Within B3LYP, Zn$_{2}$SiS$_{4}$ (#82) is found to have a clamped-ion dielectric permittivity ε(∞) of 4.99, a lowest Γ-point optical vibrational wavenumber of 103 cm^-1 and a highest zone-centre phonon wavenumber with the longitudinal-optical (LO) correction of 541 cm^-1.

MnZrO3 (R-3) was studied in r2SCAN+U, where its magnetic moment per atom equals 0.00 μB per atom.

Hg2GeF6 (R3m) was studied in r2SCAN, static, by perturbation theory, where its static SHG d$_{max}$ (parallel polarizations) equals 7.94 pm/V and its powder-averaged static SHG coefficient equals 3.5018 pm/V.

intermetallic Lu$_{4}$IrCd (#216) was studied in r2SCAN, where its E$_{f}$ equals -0.56 eV per atom.

CaAl$_{2}$P$_{2}$ (calcium aluminum phosphide) (#194) was studied in G₀W₀@r2SCAN, with spin-orbit coupling where it matters, averaged at 300 K, over all directions, where its G₀W₀ mean hole effective mass m$_{h}$* equals 0.295 m_0.

CrSb$_{2}$S$_{4}$Br (#12) was studied in HSE06, where its theoretical band gap equals 1.77 eV.

Rb2TeS4 (P21/c) was studied in r2SCANh, where its clamped-ion dielectric permittivity ε(∞) equals 3.95, its lowest Γ-point optical vibrational wavenumber equals 28 cm^-1 and its highest zone-centre phonon wavenumber with the longitudinal-optical (LO) correction equals 516 cm^-1.

Within PBEsol, with HSE06's band energies, CaIn$_{2}$P$_{2}$ (calcium indium phosphide) (#194) is found to have an acoustic phonon contribution to electron resistivity (to the nearest 5%) of 5 %, a momentum relaxation time τ$_{m}$ of electrons of 58 fs, a μ$_{n}$ from full matrix elements, maximum over axes of 400 cm2/V·s, a magnitude of the thermoelectric power α for electron doping of 10¹⁸ cm⁻³ within that model of 370 μV/K, a HSE06 electron DOS effective mass of 0.56 m_0 and a percentage of hole resistivity due to acoustic phonon scattering (rounded to the nearest 5%) of 5 %.

Within r2SCAN, Sc$_{4}$Al$_{4}$O$_{11}$ (scandium aluminum oxide) (#1) is found to have a lattice thermal conductivity along the a axis at 300 K from the Boltzmann transport equation with r2SCAN of 9.59 W/(m·K), a phonon thermal conductivity along b at 300 K from r²SCAN Boltzmann transport calculations of 9.28 W/(m·K), a c-axis phonon thermal conductivity κ$_{ph}$ at T = 300 K (Boltzmann transport equation, r²SCAN meta-GGA) of 8.87 W/(m·K), a Λ$_{50}$ at 300 K (phonon BTE, r2SCAN) of 49.7 nm, a lattice contribution to the thermal conductivity at 300 K (directional average, single isotope per element, r2SCAN + BTE) of 9.25 W/(m·K) and a four-phonon contribution to the total scattering rate of heat-carrying phonons at 300 K (BTE, r2SCAN) of 6.0 %.

CuBeGaSe3 (I-42d) was studied in r2SCAN, where its bulk modulus K equals 74 GPa.

intermetallic TaCo$_{2}$Al$_{5}$ (#139) was studied in r2SCAN, where its root-mean-square Fermi speed ⟨v_F²⟩^(1/2) equals 3.61 10⁵ m/s, its unscreened plasma frequency along a equals 1.74 eV, its ω$_{p}$,b equals 1.74 eV and its plasma frequency for light polarized along c equals 2.00 eV.

Zn3SeS2 (Cc) was studied in HSE06, where its theoretical band gap equals 2.99 eV.

stoiberite (Cu$_{5}$V$_{2}$O$_{10}$) was studied in r2SCAN+U with independent particles and r2SCAN+U's gap, where absorption reaches 1 per μm (remark: by direct transitions alone, 0.28 eV above the indirect gap), where its absorption onset (α = 1 μm⁻¹) equals 1.08 eV.

Fe$_{5}$Al$_{2}$Si (iron aluminum silicide) (#139) was studied in r2SCAN, where its largest atom-resolved magnetic moment equals 2.72 μ_B, its saturation magnetization equals 0.00 T, its magnitude of the spin polarization at the Fermi level equals 0.00 % and its lowest energy among non-FM spin configurations, referenced to FM equals -19 meV per magnetic atom.

Within r2SCAN, YZr$_{4}$N$_{4}$ (yttrium zirconium nitride) (#87) is found to have a current spin polarization (I$_{maj}$ − I$_{min}$)/(I$_{maj}$ + I$_{min}$) of 0.00 %, a lowest intraband plasma frequency over all polarization directions of 3.63 eV, a maximum directional plasma frequency ω$_{p}$,max of 4.84 eV, a resistivity scaling figure of merit ρ$_{0}$ × λ of 16.9 10⁻¹⁶ Ω m², a resistivity times electron mean free path along the axis where the product is smallest of 13.9 10⁻¹⁶ Ω m² and a resistivity scaling figure of merit ρ$_{0}$ × λ (worst axis) of 19.0 10⁻¹⁶ Ω m².

The (001) facet of Ta$_{2}$Ge (tantalum germanide) (#62) was studied in r2SCAN, where its workfunction equals 4.41 eV.

Within r2SCAN, hafnium triselenide (#11) is found to have a theoretical band gap of 0.69 eV. In the lab, it shows a band gap of 1.02 eV.

Cs$_{2}$V$_{5}$O$_{13}$ (cesium vanadium oxide) (#107) was studied in Meep, on r2SCAN+U with the gap of HSE06, where its 248 nm extinction ratio as a wire-grid polarizer equals 11.4 dB and its WGP transmittance at 248 nm equals 67 %.

Within Boltzmann equation in r2SCAN, LaAgOSe (#129) is found to have an off-diagonal share of the lattice thermal conductivity at 300 K from r2SCAN Boltzmann transport of 8.77 %, a lattice thermal conductivity anisotropy ratio κ$_{max}$/κ$_{min}$ at 300 K (BTE, r2SCAN) of 3.80, a minimum over directions of the lattice thermal conductivity κ$_{l}$ at 300 K from r2SCAN Boltzmann transport of 0.61 W/(m·K), a mean ratio of phonon line width to phonon frequency at 300 K (DFT-BTE, r2SCAN) of 7.23 % and a mean phonon thermal conductivity at 300 K calculated with the r2SCAN functional of 1.76 W/(m·K).

The (31$\bar{2}$) facet of intermetallic Co$_{7}$Al$_{3}$ (#12) was studied in r2SCAN, where its workfunction equals 4.85 eV.

Within r2SCAN, intermetallic SrMgPd (#62) is found to have an avg. imaginary dielectric constant from band-to-band transitions (800–2500 nm) of 35.7, a spectrally averaged (700–1350 nm) volume-normalised absorption of a small nanosphere in water of 5.7 μm² per μm³ and a spectrally averaged (400–700 nm) volume-normalised absorption of a small nanosphere in water of 29.7 μm² per μm³.

Within r2SCAN, intermetallic Sc$_{5}$Rh$_{2}$In$_{4}$ (#55) is found to have a cell volume per atom of 20.5 Å^3/atom.

intermetallic LaMg$_{4}$Zn$_{2}$ (#58) was studied in r2SCAN, where its avg. imaginary dielectric constant from band-to-band transitions (800–2500 nm) equals 53.6, its spectrally averaged (700–1350 nm) volume-normalised absorption of a small nanosphere in water equals 3.4 μm² per μm³ and its spectrally averaged (400–700 nm) volume-normalised absorption of a small nanosphere in water equals 16.7 μm² per μm³.

Within Boltzmann equation in PBEsol, rock-salt yttrium(III) nitride (temperature: 300) is found to have an average phonon linewidth-to-frequency ratio at 300 K from the Boltzmann transport equation with PBEsol of 1.89 % and a ratio of off-diagonal to total phonon thermal conductivity at 300 K in a PBEsol BTE calculation of 0.79 %.

Within PBEsol, Ruddlesden–Popper Sr$_{3}$Ti$_{2}$O$_{7}$ (#139) is found to have a ρ of 5.12 g/cm3 and an E$_{compound}$ − E$_{competing}$ phases of -2 meV/atom.

Within HSE06, BiGeTe$_{3}$ (#162) is found to have a theoretical minimum direct energy gap of 0.76 eV and a theoretical E$_{gap}$ with SO coupling of 0.08 eV.

BaAg$_{2}$GeTe$_{4}$ (#23) was studied in HSE06, where its theoretical band gap equals 0.00 eV.

Cu$_{2}$Al$_{2}$TeSe$_{3}$ (#5) was studied in r2SCANh, where its clamped-ion dielectric permittivity ε(∞) equals 6.76, its lowest Γ-point optical vibrational wavenumber equals 63 cm^-1 and its highest zone-centre phonon wavenumber with the longitudinal-optical (LO) correction equals 382 cm^-1.

Cu$_{2}$ZnSnSeS$_{3}$ (#8) (temperature: 300) was studied in HSE06, where its HSE06 lattice thermal conductivity κ$_{lat}$ in the c direction at 300 K from the phonon Boltzmann equation equals 7.62 W/(m·K).

Nb$_{4}$V$_{2}$Si$_{5}$ (niobium vanadium silicide) (#72) was studied in r2SCAN, where its magnetic moment per atom equals 0.00 μB per atom.

Within HSE06, on the structure from r2SCANh, of the electrons alone, at long wavelengths, montroydite (HgO) (Pnma) is found to have a n (HSE06) of 2.199 and a Δn (HSE06) of 0.429. In the lab, it shows a refractive index of 2.37 (yellow) and a size of the birefringence of 0.28 (montroydite, at 671 nm, greatest minus least index, Li light).

Within r2SCANh, BaY$_{2}$(TeO$_{3}$)$_{4}$ (#2) is found to have a magnetic moment per atom of 0.00 μB per atom.